cobalt arsenide in Pnma, #62 by DFT (r2SCAN) → largest atomic moment 0.38 μB, magnetisation 0.15 T, size of the spin polarisation at Fermi level 48 %, lead of parallel spins over the best other order 11.1 meV per magnetic atom
barium titanium oxide (Ba2Ti6O13) in C2/m, #12 by DFT (r2SCAN) → largest atomic moment 0.28 μB, magnetisation 0.00 T, lead of parallel spins over the best other order -13 meV per magnetic atom
rubidium ruthenium oxide (Rb4RuO4) in C2/m, #12 by DFT (r2SCAN) (remark: the magnetic order is undecided) → largest atomic moment 1.00 μB, magnetisation 0.00 T, lead of parallel spins over the best other order -1 meV per magnetic atom
Sc11Ga20TcO48 in F222 by DFT (r2SCAN) (remark: the magnetic order is undecided) → largest atomic moment 2.59 μB, magnetisation 0.05 T, lead of parallel spins over the best other order 0.0 meV per magnetic atom
thallium mercury tungsten telluride (Tl16Hg7WTe16) in P1, #1 by DFT (r2SCAN) → largest atomic moment 1.17 μB, magnetisation 0.00 T, lead of parallel spins over the best other order -2 meV per magnetic atom
hafnium zinc oxide (Hf3Zn3O) in Fd-3m, #227 by r2SCAN+rVV10 → largest atomic moment 0.02 μB, magnetisation 0.02 T, size of the spin polarisation at Fermi level 8 %
intermetallic FeCo4 in I4/m, #87 by DFT (r2SCAN) → largest atomic moment 2.99 μB, magnetisation 2.20 T, size of the spin polarisation at Fermi level 64 %, lead of parallel spins over the best other order 318 meV per magnetic atom; vs experimental value: Fe0.2Co0.8 (alloy): saturation moment per atom 1.95 μB
barium iridium oxide (Ba3IrO5) in P4/mmm, #123 by DFT (r2SCAN) (remark: the magnetic order is undecided) → largest atomic moment 0.39 μB, magnetisation 0.07 T, size of the spin polarisation at Fermi level 36 %, lead of parallel spins over the best other order 3 meV per magnetic atom
titanium vanadium oxide (TiV2O4) in Fd-3m, #227 by hybrid DFT (HSE06) → largest atomic moment 2.15 μB, magnetisation 0.00 T, lead of parallel spins over the best other order -156 meV per magnetic atom
lutetium copper titanium oxide (Lu24Cu23TiO72) in P-1, #2 by r2SCAN+U (remark: the magnetic order is undecided) → largest atomic moment 0.31 μB, magnetisation 0.01 T
intermetallic CeZn5 in P6/mmm, #191 by r2SCAN+rVV10 (remark: the magnetic order is undecided) → largest atomic moment 0.92 μB, magnetisation 0.12 T, size of the spin polarisation at Fermi level 38 %
silver vanadium oxide (AgV4O10) in Cm, #8 by DFT (r2SCAN) (remark: the magnetic order is undecided) → largest atomic moment 0.28 μB, magnetisation 0.06 T, size of the spin polarisation at Fermi level 100 %, lead of parallel spins over the best other order 0.0 meV per magnetic atom
intermetallic Zr2CoNi6 in C2/m, #12 by DFT (r2SCAN) (remark: the magnetic order is undecided) → largest atomic moment 1.48 μB, magnetisation 0.23 T, size of the spin polarisation at Fermi level 28 %, lead of parallel spins over the best other order 1 meV per magnetic atom
U2ScNi9 in R3m by DFT (r2SCAN) → largest atomic moment 1.57 μB, magnetisation 0.00 T, size of the spin polarisation at Fermi level 0.00 %
CuC3H2O4·H2O in Pmn21, #31 by r2SCAN+U+rVV10 (remark: the magnetic order is undecided) → largest atomic moment 0.72 μB, magnetisation 0.09 T, lead of parallel spins over the best other order 0.0 meV per magnetic atom
titanium vanadium oxide (TiV3O9) in C2/m, #12 by r2SCAN+U (remark: the magnetic order is undecided) → largest atomic moment 0.69 μB
NiAs2O6 in P-31m, #162 by DFT (r2SCAN) → largest atomic moment 1.71 μB, magnetisation 0.00 T, lead of parallel spins over the best other order -11 meV per magnetic atom; vs experimental value: ordered moment 2.11 μB (for Ni, neutron powder diffraction)
VBe8Si7As12P4 in P1 by r2SCANh → largest atomic moment 1.26 μB, magnetisation 0.00 T, lead of parallel spins over the best other order -23 meV per magnetic atom
MgFeV(P2O7)2 in P1 by r2SCAN+U → largest atomic moment 4.01 μB, magnetisation 0.00 T, lead of parallel spins over the best other order -1 meV per magnetic atom
TaMoS4 in Pm by r2SCAN+D4 → largest atomic moment 0.25 μB, magnetisation 0.00 T, lead of parallel spins over the best other order -13 meV per magnetic atom
Dy2MgCo2 in Immm by DFT (r2SCAN) (remark: 4f moments left out) → largest atomic moment 1.20 μB, magnetisation 0.00 T, size of the spin polarisation at Fermi level 0.00 %, lead of parallel spins over the best other order -70 meV per magnetic atom
GdYAl4 in F-43m by DFT (r2SCAN) → largest atomic moment 7.35 μB, magnetisation 0.75 T, size of the spin polarisation at Fermi level 26 %, lead of parallel spins over the best other order 32 meV per magnetic atom
intermetallic Ti2Sn in P-62m, #189 by DFT (r2SCAN) (remark: the magnetic order is undecided) → largest atomic moment 0.32 μB, magnetisation 0.00 T, size of the spin polarisation at Fermi level 0.00 %, lead of parallel spins over the best other order -1 meV per magnetic atom
intermetallic Ti6AuGa in Pm-3, #200 by r2SCAN+rVV10 (remark: the magnetic order is undecided) → largest atomic moment 0.34 μB, magnetisation 0.00 T, size of the spin polarisation at Fermi level 0.00 %, lead of parallel spins over the best other order -1 meV per magnetic atom
BaGdCuO2(BO3) in P4bm, #100 by DFT (r2SCAN) (remark: the magnetic order is undecided) → largest atomic moment 6.90 μB, magnetisation 0.00 T, lead of parallel spins over the best other order -40 meV per magnetic atom
scandium zirconium vanadium germanide (Sc4ZrV23Ge24) in C2, #5 by DFT (r2SCAN) → largest atomic moment 0.43 μB, magnetisation 0.00 T, size of the spin polarisation at Fermi level 2 %
Gd2ZrO5 in Cmcm by hybrid DFT (HSE06) → largest atomic moment 6.84 μB, magnetisation 0.00 T, lead of parallel spins over the best other order -2 meV per magnetic atom
niobium sulfide (Nb5S8) in C2/m, #12 by r2SCAN+rVV10 → largest atomic moment 0.74 μB, magnetisation 0.00 T, size of the spin polarisation at Fermi level 0.00 %, lead of parallel spins over the best other order -77 meV per magnetic atom
Fe2Co3Ge in P-3m1 by DFT (r2SCAN) → largest atomic moment 3.13 μB, magnetisation 1.84 T, size of the spin polarisation at Fermi level 69 %, lead of parallel spins over the best other order 99 meV per magnetic atom
nickel manganese oxide (Ni2Mn3O8) in C2/m, #12 by r2SCAN+U → largest atomic moment 2.59 μB, magnetisation 0.45 T, lead of parallel spins over the best other order -53 meV per magnetic atom
aluminum chromium sulfide (AlCr4S8) in F-43m, #216 by DFT (r2SCAN) → largest atomic moment 2.65 μB, magnetisation 0.53 T, size of the spin polarisation at Fermi level 100 %, lead of parallel spins over the best other order 16 meV per magnetic atom
Sc35FeSb18P18 in P3m1 by DFT (PBEsol) → largest atomic moment 1.74 μB, magnetisation 0.00 T, size of the spin polarisation at Fermi level 0.00 %, lead of parallel spins over the best other order -18 meV per magnetic atom